How well do first-principles methods describe LiVSi2O6 pyroxene?

### Volume
| source | value | notes |
|---|---|---|
| r²SCAN+U+rVV10 | 10.29 Å³/atom | calculated |
| CHGNet 0.3.0 (machine-learned potential) | 10.88 Å³/atom | calculated |
| DFT (PBEsol) | 10.3 Å³/atom | calculated |
| SevenNet-0 (machine-learned potential) | 10.9 Å³/atom | calculated |
| DFT (PBE) | 10.65 Å³/atom | calculated |
| r²SCANh | 10.3 Å³/atom | calculated |
| DFT (r2SCAN) | 10.45 Å³/atom | calculated |
| hybrid DFT (HSE06) | 10.5 Å³/atom | calculated |
| r²SCAN+D3(BJ) | 10.28 Å³/atom | calculated |
| r²SCAN+U | 10.39 Å³/atom | calculated |
| PBE+U | 10.83 Å³/atom | calculated |
| measured | 10.33 Å³/atom | 293 K, diffraction |
| measured | 10.33 Å³/atom | 293 K, diffraction |
| measured | 10.33 Å³/atom | diffraction |

### Néel temperature
| source | value | notes |
|---|---|---|
| r²SCAN+U | 20 K | calculated |
| measured | 24 K | by nuclear magnetic resonance, on a powder |